| formula | symmetry | system | theory | atomic volume [A^3/atom] | observed |
|---|---|---|---|---|---|
| Cu3CdZn2Te6 | P3m1 | - | MACE-MPA-0 (machine-learned potential) | 29.2 | - |
| VCoSi | F-43m | - | AM05 | 12.8 | VCoSi (Pnma): volume = 12.23 Å³/atom (293 K, diffraction) |
| palmierite-type Ba3Nb2O8 | - | (10-10) in-plane biaxial strain of -1% | SevenNet-0 (machine-learned potential) | 18.1 | unstrained Ba3Nb2O8 (R-3m): volume = 17.29 Å³/atom (diffraction) |
| Pd2CuZn5 | I4/mmm | - | SG4 | 13.4 | - |
| Ga2AlBSb4 | P3m1 | (0001) in-plane biaxial strain of -1% | r²SCAN+SOC | 25.8 | - |
| ordered Hg0.2Cd0.8Se | I-4 | - | PET-OMAD-S (machine-learned potential) | 28.3 | - |
| Cu2Ga2O5 | R3m | - | SevenNet-l3i5 (machine-learned potential) | 11.3 | - |
| Heusler ZrPd2Al | - | (001) in-plane biaxial strain of +3% | EAM (force field) | 17.9 | - |
| CdHg5Te6 | P3m1 | +1.6% axial strain in the [0001] direction | CHGNet 0.3.0 (machine-learned potential) | 36.9 | - |
| ZrTe2 (zirconium ditelluride) | R-3m | - | r²SCAN+D3(BJ) | 31.4 | - |
| hexagonal zinc selenide | - | +2% axial strain in the [1-100] direction | Stillinger-Weber (force field) | 22.9 | unstrained ZnSe (P63mc): volume = 22.39 Å³/atom (diffraction) |
| ordered Y3Zn2Al0.5Ga0.5 | C2/m | - | DFT-PBEsol | 22.0 | - |
| HfRh2Ga | Immm | - | r²SCAN+SOC | 15.3 | - |
| CaSiF6 | R-3 | - | PET-MAD-S 1.6 (machine-learned potential) | 13.4 | - |
| TiAgZnGa | P4mm | - | hybrid DFT (HSE06) | 15.9 | - |
| ordered AgGaS1.5Te0.5 | C2 | (010) in-plane biaxial strain of +0.75% | PET-OMat-S (machine-learned potential) | 24.4 | - |
| KNa2H2F | Amm2 | - | MS0 | 15.9 | - |
| ScPdSi | P63/mmc | - | LAK | 16.9 | - |
| LiNi2P2 | I4/mmm | - | DFT-PBEsol | 12.6 | volume = 13.04 Å³/atom (diffraction) |
| ThOI2 | Cm | - | r²SCAN+D3(BJ) | 28.9 | - |
| SnGeSi | P-3m1 | - | DFT (r2SCAN) | 25.6 | - |
| MoTiSiGe3 | C2 | -2.25% biaxial strain in the (010) plane | BEEF-vdW | 14.9 | - |
| HfNb3P2 | I4mm | - | r²SCAN+SOC | 16.4 | - |
| NbB (niobium monoboride) | Pnma | - | DFT-PBEsol | 11.2 | NbB (Cmcm): volume = 11.39 Å³/atom (diffraction) |
| TiSi2-type RuAl2 | - | -1.5% axial strain in the [010] direction | hybrid DFT (HSE06) | 13.5 | - |
| Ti3Pd5 | P4/mmm | - | HISS | 15.2 | - |
| InSbS3 | Cmc21 | - | r²SCAN+D3(BJ)-ATM | 23.9 | - |
| SrSiP2 | I-42d | - | DFT-PBEsol | 22.3 | - |
| TiVCo2Sb2 | P-4m2 | - | optB86b-vdW | 16.5 | - |
| SrGa2Al4 | Cmmm | - | PET-OMAD-S (machine-learned potential) | 19.5 | - |
| SnMgSe2 | P63mc | +0.8% uniaxial strain along [1-100] | rVV10 | 29.4 | - |
| ordered Sn0.5Si0.5PbO4 | C2/m | - | hybrid DFT (HSE06) | 11.7 | - |